DFT results

formula & space group & case & experiment & theory & calculated electronic band gap [eV] \\
\hline
orthorhombic copper cobalt tin selenide CuCoSnSe$_{4}$ & Imma, #74 & +2% biaxial strain parallel to (001) & - & AM05 & 0.0 \\
Ta2B & I4/mcm & +4.5% biaxial strain in the (001) plane & unstrained Ta2B (C16 (Al2Cu type), I4/mcm): band gap 0 eV (a metal, no gap) & HSE & 0.0 \\
orthorhombic Au$_{2}$Ag$_{6}$Bi intermetallic & Immm, #71 & 3 GPa & - & r2SCAN+SOC & 0.0 \\
tetragonal calcium lutetium ruthenium oxide Ca$_{2}$LuRuO$_{6}$ & P4/mmm, #123 & - & - & HSE & 0.0 \\
tetragonal TaCo$_{4}$Al$_{5}$ intermetallic & P4/mmm, #123 & - & - & HISS & 0.0 \\
rhombohedral V$_{2}$Mn$_{3}$CoPb$_{2}$ intermetallic & R3m, #160 & - & - & optB88-vdW & 0.0 \\
beta-PbO & Pbcm, #57 & -0.8% [001] uniaxial strain & unstrained PbO (Pbcm): band gap 2.7 eV (at an unstated temperature) & HSE06+D3 & 3.1 \\
monoclinic C$_{10}$H$_{10}$Cl$_{4}$N$_{2}$Pt & C2/m, #12 & 6 GPa & - & DD-PBE0 & 2.8 \\